Simulation summary

Q: What does DFT (PBEsol) give for Ag3Sc2 in I4/mmm (external pressure of 2.5 GPa)?
A: The mean atomic volume is 18 Å³ per atom.

Q: What does HISS give for SnLa4Se3 in I4/mmm (under uniaxial strain of +1.6% in the [100] direction, other dimensions fixed)?
A: The calculated bandgap energy is 0.0 eV.

Q: What does DFT (PBEsol) give for magnesium metagermanate ilmenite?
A: The mean atomic volume is 10 Å³ per atom.
Experimentally, it has a volume of 9.67 Å³/atom (diffraction).

Q: What does PET-OMat-S (machine-learned potential) give for half-Heusler MgPtSb in F-43m (+1% biaxial strain in the (110) plane, other dimensions held)?
A: The strain-induced change in total energy is 2.431 meV atom⁻¹ and the half-trace of the in-plane stress tensor (compression negative) is 1.775 GPa.